Computed values

1. tetragonal In2TeS4 [I4/m]: r²SCAN+rVV10 volume 25.6 Å³/atom
2. orthorhombic ordered InSb0.75P0.25 [Pmm2]: HSE06 hybrid DFT net magnetic moment 0.00 μB/atom
3. NiMn3N antiperovskite(310) surface: r2SCAN meta-GGA surface energy 1.61 J/m2
4. trigonal V2C [P-3m1]: r2SCAN meta-GGA plasma energy in r2SCAN 2.75 eV, resistivity at 300 K of a square wire 8 nm wide in r2SCAN 47.6 μΩ cm, phonon-limited resistivity at 77 K by Ziman's formula in r2SCAN 1.88 μΩ cm, Drude lifetime of the electrons at 300 K in r2SCAN 26.9 fs, rise of the phonon-limited resistivity with temperature at 300 K in r2SCAN 0.439 % per K, ratio of the highest to the lowest resistivity by direction in r2SCAN 1.21
5. Pt3Bi2Se2 [I213]: r²SCAN+rVV10 density 12.31 g/cm³, energy above competing phases 30 meV/atom, cohesive energy 4.41 eV/atom, states at Fermi level 0.22 per eV per atom
6. tetragonal Zn5Sr2Si3 [P4mm]: r2SCAN meta-GGA resistivity times mean free path 22.6 10⁻¹⁶ Ω m², resistivity times mean free path, along the best axis 17.1 10⁻¹⁶ Ω m², resistivity times mean free path, along the worst axis 62.8 10⁻¹⁶ Ω m², spin polarisation of the current, negative for the minority spin 0.00 %
7. ZrNbPt6 [P4/mmm]: isotropic Eliashberg theory in PBEsol, with spin-orbit coupling superconducting temperature by isotropic Eliashberg theory, with spin-orbit coupling 0.0 K
8. AgZn2InPo4 [I-42m]: Boltzmann equation in r²SCAN (remark: without scattering by electrons) ratio of the best direction's lattice thermal conductivity to the worst's at 300 K by the Boltzmann equation in r2SCAN 1.17, lattice thermal conductivity in its worst direction at 300 K by the Boltzmann equation in r2SCAN 1.76 W/(m K), mean lattice thermal conductivity at 300 K by the Boltzmann equation in r2SCAN 1.96 W/(m K)
9. tetragonal Zr3Te2 [I4/mmm]: vdW-DF3-opt2 formation energy -0.74 eV/atom
10. TbFe6Ga6 [Immm]: r²SCAN+DMFT at 600 K with a fixed double counting resistivity's change with a tenth of the assumed scattering rate 7 %, paramagnet's power factor at 600 K by DMFT 0.2 μW/(cm K²), paramagnet's electronic thermal conductivity at 600 K by DMFT 9.9 W/(m K)
11. triclinic InSe3 [P1]: G0W0 from r²SCAN (with r²SCAN's spin-orbit coupling added) computed least direct gap by G0W0 with spin-orbit coupling 1.68 eV, computed excess of the least direct gap over the band gap by G0W0 with spin-orbit coupling 0.08 eV
12. rhombohedral ThNF [R-3m]: r2SCAN meta-GGA computed band gap 2.59 eV; vs experiment: band gap = 3.0 eV (approximate experimental value)